Crystal  Space group  measured  Functional  Result
beta-Y2Si2O7  C2/m  density 4.05 g/cm³ (keiviite, monoclinic, thortveitite group), a = 6.873, b = 8.97, c = 4.718 Å (298 K, on the paper's own axes)  GGA-PBE  crystal density 3.920 g/cm3; mean distance to the closest neighbouring atom 1.756 angstrom; lattice constant a 6.914 angstrom; b 9.063 angstrom; c lattice constant 4.782 angstrom; angle β between the conventional lattice vectors a and c 102.0 deg
cubic Hg3PbS4  Pm-3m, #221  -  GGA-PBEsol  crystal density 9.003 g/cm3; mean distance to the closest neighbouring atom 2.785 angstrom; lattice constant a 5.571 angstrom; Pb–neighbour distance averaged over the 6 closest atoms 2.785 angstrom; Hg–neighbour distance averaged over the 6 closest atoms 2.785 angstrom
rhombohedral Ga4Al3InSb8  R3m, #160  -  LDA  crystal density 5.243 g/cm3; mean distance to the closest neighbouring atom 2.635 angstrom; lattice constant a 8.653 angstrom; c lattice constant 21.23 angstrom; Al–neighbour distance averaged over the 4 closest atoms 2.642 angstrom; In–neighbour distance averaged over the 4 closest atoms 2.739 angstrom
In2GaAlSe4S2  P1  -  GGA-PBE  crystal density 5.134 g/cm3; mean distance to the closest neighbouring atom 2.512 angstrom; lattice constant a 6.599 angstrom; b 6.623 angstrom; c lattice constant 7.052 angstrom; Se–neighbour distance averaged over the 4 closest atoms 2.694 angstrom